Q: What does PET-OMat-S (machine-learned potential) give for ScBi$_2$FeO$_6$ (R3)?
A: The lowest optical phonon at the zone centre (negative if imaginary) is 82.03 cm⁻¹.

Q: What does DFT (PBEsol) give for rutile SnO2 (P42/mnm) (+3% uniaxial strain along [001], other dimensions held)?
A: The lowest optical phonon at the zone centre (negative if imaginary) is 122.8 cm⁻¹.

Task: estimate the PET-OMat-S (machine-learned potential) result for FeNiAgPb (P4mm).
Answer: lowest optical phonon at the zone centre (negative if imaginary) 71.21 cm⁻¹

Task: estimate the DFT (PBEsol) result for ScInAlN$_3$ (P3m1) (on the lattice of ScInGaN3).
Answer: lowest optical phonon at the zone centre (negative if imaginary) 123.7 cm⁻¹, mean electronic relative permittivity 8.415, long-wavelength refractive index (mean over directions) 2.901 and birefringence (extraordinary less ordinary index) -0.014

Q: What does DFT-LDA give for B2 cobalt aluminide (-0.5% biaxial strain in the (001) plane)?
A: The lowest optical phonon at the zone centre (negative if imaginary) is 350.1 cm⁻¹.

Q: What does PET-OMAD-S (machine-learned potential) give for TaSi$_4$C$_5$ (R3m)?
A: The lowest optical phonon at the zone centre (negative if imaginary) is 65.44 cm⁻¹.

Task: estimate the DFT (PBEsol) result for AlCu (R-3m) (+2.4% uniaxial strain along [0001]).
Answer: lowest optical phonon at the zone centre (negative if imaginary) 161.2 cm⁻¹

Q: What does MACE-MPA-0 (machine-learned potential) give for ZrTi$_3$NbN$_5$ (I4mm)?
A: The lowest optical phonon at the zone centre (negative if imaginary) is 92.43 cm⁻¹.

Q: What does DFT (PBEsol) give for β-silicon nitride (P6$_3$/m)?
A: The lowest optical phonon at the zone centre (negative if imaginary) is 174.1 cm⁻¹ and the mean electronic relative permittivity is 4.317.
As measured, Si3N4 (P63/m) has an electronic permittivity of 4.

Task: estimate the DFT (PBEsol) result for ordered Mg$_{0.75}$Zn$_{0.25}$Se (R$\bar{3}$m).
Answer: lowest optical phonon at the zone centre (negative if imaginary) 52.19 cm⁻¹

Task: estimate the PET-OMat-S (machine-learned potential) result for ordered AlAs$_{0.5}$P$_{0.5}$ (P3m1).
Answer: lowest optical phonon at the zone centre (negative if imaginary) 86.38 cm⁻¹

Task: estimate the PET-MAD-S 1.6 (machine-learned potential) result for SiGe (Amm2).
Answer: lowest optical phonon at the zone centre (negative if imaginary) 77.48 cm⁻¹

Q: What does DFT (PBE) give for TiPtSi (F$\bar{4}$3m) (+1% uniaxial strain along [001])?
A: The lowest optical phonon at the zone centre (negative if imaginary) is 245.9 cm⁻¹, the mean electronic relative permittivity is 18.32 and the long-wavelength refractive index (mean over directions) is 4.280.

Task: estimate the Stillinger-Weber (force field) result for wurtzite mercury selenide.
Answer: lowest optical phonon at the zone centre (negative if imaginary) 45.45 cm⁻¹

Task: estimate the WC result for ZrMoN$_2$ (P$\bar{6}$m2).
Answer: lowest optical phonon at the zone centre (negative if imaginary) 129.8 cm⁻¹

Task: estimate the r2SCAN meta-GGA result for NiAs-type platinum monobismuthide (P6$_3$/mmc).
Answer: lowest optical phonon at the zone centre (negative if imaginary) 66.97 cm⁻¹

Q: What does DFT (PBE) give for In$_4$PAs$_2$Sb (Amm2)?
A: The lowest optical phonon at the zone centre (negative if imaginary) is 33.19 cm⁻¹.

Task: estimate the SevenNet-l3i5 (machine-learned potential) result for Pb$_3$ZrTi$_2$O$_9$ (P$\bar{3}$m1).
Answer: lowest optical phonon at the zone centre (negative if imaginary) -132.5 cm⁻¹

Task: estimate the DFT (PBE) result for trigonal barium disilicide (P$\bar{3}$m1).
Answer: lowest optical phonon at the zone centre (negative if imaginary) 134.7 cm⁻¹

Task: estimate the PET-MAD-S 1.6 (machine-learned potential) result for ZrSiC$_2$ (P3m1).
Answer: lowest optical phonon at the zone centre (negative if imaginary) 40.23 cm⁻¹

Q: What does DFT (PBEsol) give for lithium iodide (LiI) (P6$_3$mc)?
A: The lowest optical phonon at the zone centre (negative if imaginary) is 28.89 cm⁻¹, the mean electronic relative permittivity is 3.286, the long-wavelength refractive index (mean over directions) is 1.813 and the birefringence (extraordinary less ordinary index) is 0.014.
As measured, LiI (Fm-3m) has an electronic permittivity of 3.8 (tabulated) and a refractive index of 1.955 (at 589.3 nm).

Task: estimate the MACE-MPA-0 (machine-learned potential) result for TiSnAs$_2$S$_2$ (Imm2).
Answer: lowest optical phonon at the zone centre (negative if imaginary) -48.63 cm⁻¹

Q: What does DFT (PBE) give for magnesite (magnesium carbonate) (R$\bar{3}$c) (+3% biaxial strain in the (0001) plane)?
A: The lowest optical phonon at the zone centre (negative if imaginary) is 191.4 cm⁻¹, the mean electronic relative permittivity is 2.744, the long-wavelength refractive index (mean over directions) is 1.656 and the birefringence (extraordinary less ordinary index) is -0.208.
In the lab, unstrained MgCO3 (calcite type, R-3c) shows a refractive index of 1.634 (geometric mean of ordinary (twice) and extraordinary indices). In the lab, unstrained MgCO3 (magnesite, R-3c) shows a size of the birefringence of 0.202 (single crystal, at 589 nm).

Task: estimate the LAK result for ScYN2 (P4/mmm).
Answer: lowest optical phonon at the zone centre (negative if imaginary) -100.3 cm⁻¹